Simulation summary

With GW (G0W0@HSE06), we obtain for tetragonal Sr$_{2}$Ca$_{2}$Bi$_{2}$S in I4/mmm (-4.5% axial strain in the [001] direction) a calculated electronic band gap of 1.11 eV. Calculations on trigonal Ge$_{5}$Si$_{2}$C in P3m1 (-1.5% axial strain in the [11$\bar{2}$0] direction) with WC yield a calculated electronic band gap of 0.00 eV. Calculations on tetragonal HfPdNi$_{2}$Ge$_{2}$ in P4mm (+3% (001) biaxial strain, out-of-plane dimension fixed) with HISS+SOC yield a calculated electronic band gap of 0.00 eV. With HSE06, we obtain for gallium antimonide ((111) in-plane biaxial strain of -1.2%) a calculated electronic band gap of 0.86 eV. Experimentally, unstrained GaSb (F-43m) has a band gap of 0.67 eV. Calculations on orthorhombic LaMoN$_{3}$ in Pmc2$_{1}$ (-1.6% axial strain in the [010] direction) with r²SCAN+SOC yield a calculated electronic band gap of 0.83 eV. With HISS, we obtain for tetragonal Sr$_{2}$CaAu in P4mm a calculated electronic band gap of 0.00 eV. Calculations on monoclinic Hf$_{3}$TaSe$_{6}$Te$_{2}$ in P2/m with HSE06 yield a calculated electronic band gap of 0.00 eV. With DD-RSH-CAM, we obtain for triclinic Ba$_{2}$Se$_{3}$ in P$\bar{1}$ a calculated electronic band gap of 2.35 eV. Calculations on trigonal PtZn$_{2}$ in P$\bar{3}$m1 with vdW-DF3-opt1 yield a calculated electronic band gap of 0.00 eV. Calculations on tetragonal CsIn$_{4}$I$_{5}$ in I4/m with HSE06 yield a calculated electronic band gap of 2.52 eV. With PBEsol+DMFT, we obtain for tetragonal Mo$_{2}$Al$_{3}$ in P4/m a calculated electronic band gap of 0.00 eV. With HSE06, we obtain for B2NAs in P-4m2 (+1.6% uniaxial strain along [001]) a calculated electronic band gap of 0.70 eV. With SOGGA, we obtain for Sr3BAsO3 in P63/mmc a calculated electronic band gap of 1.84 eV. Calculations on rhombohedral Ba$_{2}$In$_{3}$Ge in R$\bar{3}$m with HSE06 yield a calculated electronic band gap of 0.00 eV. With HSE06, we obtain for orthorhombic W$_{3}$NbC$_{2}$N$_{2}$ in Pmm2 a calculated electronic band gap of 0.00 eV. Calculations on α-cadmium sulfate (external pressure of 4 GPa) with M06-SX yield a calculated electronic band gap of 6.09 eV. Calculations on monoclinic Ba$_{2}$YZrO$_{6}$ in C2/m with GAM yield a calculated electronic band gap of 0.00 eV. With M11, we obtain for 3R-molybdenum diselenide (-2% axial strain in the [11$\bar{2}$0] direction) a calculated electronic band gap of 5.57 eV. As measured, MoSe2 (3-layer polytype, R3m) has an optical gap of 1.51 eV (nanostructure, 2 layers, photoluminescence). With r²SCAN+D3(BJ), we obtain for tetragonal calcium diazenide in I4/mmm a calculated electronic band gap of 0.00 eV. With r²SCAN+D3(BJ)-ATM, we obtain for triclinic RbAlBr$_{6}$ in P1 a calculated electronic band gap of 2.51 eV. Calculations on RbMgN3O6 in R3 with PBEsol+D3 yield a calculated electronic band gap of 2.48 eV. With HISS+SOC, we obtain for trigonal Pb$_{3}$Sn$_{3}$S$_{2}$Se$_{4}$ in P$\bar{3}$m1 (+0.75% axial strain in the [1$\bar{1}$00] direction) (remark: doubtful: so small a gap may close between the k-points) a calculated electronic band gap of 0.05 eV. With HSE12s, we obtain for tetragonal Mg$_{4}$Co in I4/m a calculated electronic band gap of 0.00 eV. With CAM-B3LYP+SOC, we obtain for monoclinic barium thiosilicate in P2$_{1}$/m a calculated electronic band gap of 7.06 eV. With vdW-DF3-opt1, we obtain for HfSeH2 in R3m (-2.25% biaxial strain in the (0001) plane) a calculated electronic band gap of 0.42 eV. With r²SCAN+D4, we obtain for tetragonal Al$_{7}$PSb$_{6}$ in I$\bar{4}$m2 a calculated electronic band gap of 1.17 eV. With PBEsol, we obtain for ZrRh3 in Pm-3m (on the lattice of TiRh3) a calculated electronic band gap of 0.00 eV. Calculations on tetragonal Sc$_{4}$BiSb$_{3}$Te$_{4}$ in I4mm with r²SCAN+SOC yield a calculated electronic band gap of 0.00 eV. Calculations on beta-yttrium disilicate with r²SCAN+SOC yield a calculated electronic band gap of 5.45 eV. With TASK, we obtain for rhombohedral BiAsSe$_{3}$ in R3m a calculated electronic band gap of 0.89 eV. With HSE06, we obtain for zinc-blende SiGe (+0.75% axial strain in the [110] direction) a calculated electronic band gap of 1.03 eV. Experiment gives Si0.5Ge0.5 (alloy, amorphous) an optical gap of 1.43 eV (film, hydrogenated a-Si,Ge:H, about 50 at.% Ge, magnetron sputtered, Tauc plot). With r²SCAN, we obtain for monoclinic Tl$_{2}$SrPb$_{2}$Se$_{4}$ in C2/m a calculated electronic band gap of 1.20 eV.